{"compound": "ZrPtSi", "space_group": "Pnma", "method": "PBEsol", "lattice parameter a [angstrom]": 6.578, "b [angstrom]": 3.891, "cell length c [angstrom]": 7.534, "mass per unit volume [g/cm3]": 10.83, "average distance from each atom to its closest neighbor [angstrom]": 2.564, "shortest interatomic distance [angstrom]": 2.472, "measured": "a = 6.597, b = 3.902, c = 7.54 Å (295 K, diffraction, on the paper's own axes)"}